Ta5W3 (space group Cmmm, no. 65)
functional: EAM (force field)
volume: 17.1 Å³/atom

Y3Fe2Zn (space group P4/mmm, no. 123)
functional: HISS
remark: doubtful
volume: 23.3 Å³/atom

Be5STe4 (space group Imm2)
functional: SCAN+rVV10
volume: 20.6 Å³/atom

BaSrMnWO6 (space group F-43m, no. 216)
functional: MACE-MPA-0 (machine-learned potential)
volume: 14.2 Å³/atom

Hg4STe2Se (space group Cm, no. 8)
functional: PET-OMat-S+D3(BJ) (machine-learned potential)
volume: 31.3 Å³/atom

SrCu2O2 (space group I4_1/amd, no. 141), -0.8% strain applied along the [110] axis
functional: CHGNet 0.3.0 (machine-learned potential)
volume: 14.9 Å³/atom

NbAl3 (space group R-3m)
functional: GGA-PBEsol
volume: 15.6 Å³/atom

RhBr3 (space group C2/m), at 1 GPa
functional: PET-MAD-S 1.6+D3(BJ) (machine-learned potential)
volume: 25.0 Å³/atom

Au3Cu (space group I4/mmm, no. 139), biaxially strained by -2.4% in the (100) plane
functional: EAM (force field)
volume: 15.3 Å³/atom
experimental value: unstrained Au3Cu (Pm-3m): volume 17.07 Å³/atom (diffraction)

Ba3In2O5Se (space group P4/mmm, no. 123)
functional: GGA-PBEsol
volume: 18.5 Å³/atom

Sc5SbAs4 (space group Immm, no. 71)
functional: r2SCAN+rVV10
volume: 21.3 Å³/atom

Mg3Pt4Zn (space group I4/mmm, no. 139)
functional: optPBE-vdW
volume: 15.6 Å³/atom

NbW (space group P4/nmm, no. 129)
functional: MS1
volume: 16.6 Å³/atom

Au2B (space group Pnnm, no. 58)
functional: HISS
volume: 15.3 Å³/atom

LiCa2PO (space group P4/mmm, no. 123)
functional: rMS-RPBEl
volume: 18.0 Å³/atom

Li2TlAsI6 (space group R-3), +2% uniaxial strain along [0001]
functional: MACE-MPA-0 (machine-learned potential)
volume: 40.2 Å³/atom